rhombohedral Sc₃O in R3̄c, rhombohedral, (101̄0)-oriented surface, film thickness 6.4 Å by DFT (r2SCAN) -> surface energy 1.27 J/m2
tetragonal NdCoAsO in P4/nmm, tetragonal by v2-sregTM -> net magnetic moment 0.88 μB/atom
LiCN4H2O in P-1, sheet, 1 layer by rVV10 (remark: doubtful) -> hole mass (harmonic mean over directions) 6.990 m_e
TiCoCuAl in F-43m, Zn substituting for Cu, 1 in 8 by TM (remark: doubtful: it includes the strain energy of another functional's geometry) -> substitution energy 0.06 eV
TaNbMoMn in P4mm by mBEEF -> density of states within about 0.4 eV of the Fermi level 0.641 states/eV per atom
monoclinic Sc₂Zn₂Sn in C2/m, monoclinic by vdW-DF2 -> density of states within about 0.4 eV of the Fermi level 0.765 states/eV per atom
tetragonal MnAl₂Ga in P4₂/mnm, tetragonal by MACE-MPA-0 (machine-learned potential) -> formation energy -0.22 eV/atom
tetragonal Nb₂IrPd in P4/mmm, tetragonal by DFT-PBEsol (remark: without LO-TO splitting) -> highest zone-center phonon frequency 231 cm-1
tetragonal ZrTiAg in P4/nmm, tetragonal, (110)-oriented surface, film thickness 9.8 Å by hybrid DFT (HSE06) -> work function 3.99 eV
tetragonal BaY₂Ag₃ in P4/mmm, tetragonal by DFT-PBEsol -> formation energy -0.29 eV/atom
MgYHgTl in F-43m, (110) surface, 12.7 Å film by DFT (r2SCAN) -> work function 3.91 eV
hexagonal In₂TaNbN₄ in P6̄m2, hexagonal, point defect In_Nb⁰, 32-atom simulation cell by DFT (r2SCAN) -> density of states within about 0.4 eV of the Fermi level 0.197 states/eV per atom
orthorhombic CdSnO₃, point defect Se_O (3-fold site), 4.17% Se-doped by rMGGAC -> calculated widest gap near the Fermi level 1.300 eV, calculated gap between filled and empty levels 1.300 eV; vs observed: undoped CdSnO3 (Pnma): optical gap = 3.0 eV (at an unstated temperature)
tetragonal FeCo₄Al₃ in P4/mmm, tetragonal, (110)-oriented surface, film thickness 4.0 Å by DFT (r2SCAN) (remark: doubtful) -> work function 4.54 eV
Hf5MnFe4 in P4/mmm by r2SCAN+rVV10 -> density of states within about 0.2 eV of the Fermi level 0.317 states/eV per atom, spin polarisation near the Fermi level -49.68 %
orthorhombic InMnF₃ in Ama2, orthorhombic, (010)-oriented surface, film thickness 13.5 Å by optB88-vdW (remark: not the ground state) -> electron affinity 2.73 eV
cubic LiLuPtGe in F4̄3m, cubic by DFT (r2SCAN) -> volume 16.5 Å³/atom
ZrCoSi in P4/nmm, (100) surface, 9.3 Å film by r2SCAN+rVV10 -> work function 3.95 eV
triclinic Zr₂Ni₂P₃ in P1̄, triclinic, point defect Fe_Ni (site 1 of 2), 1 out of 8 by DFT (LDA) (remark: doubtful: it includes the strain energy of another functional's geometry) -> substitution energy 0.13 eV
rhombohedral SrCa₂Zn₂Ga₂ in R3̄m, rhombohedral, (112̄0)-oriented surface, film thickness 4.5 Å by DFT-PBEsol (remark: doubtful) -> density of states within about 0.2 eV of the Fermi level 0.601 states/eV per atom
MgAgBi in P4/nmm, (001) surface, 20.6 Å film by DFT (r2SCAN) -> mean distance to the nearest neighbour 2.949 Å, distance between the film's outermost nuclei 17.95 Å, shortest distance between two atoms 2.883 Å
monoclinic MgTl₂Cl₄ in C2/m, monoclinic by OFR2 -> calculated widest gap near the Fermi level 3.446 eV, calculated gap between filled and empty levels 3.446 eV
In2MnZnF6 in Fm-3m, Al substituting for Zn, 1 in 4 by DFT-PBEsol (remark: doubtful: the moment doesn't fit the electron count, so bands are partly filled on this k-mesh) -> calculated widest gap near the Fermi level 1.383 eV, calculated gap between filled and empty levels 0.000 eV
monoclinic Mo₄S₇Te in Cm, monoclinic, point defect Teᵢ⁰, relative to the pure elements, supercell of 24 atoms by rVV10 (remark: doubtful: the cells may differ in a second way, such as a distortion that only some of them made, so their differences needn't come from the stated change) -> formation energy 2.93 eV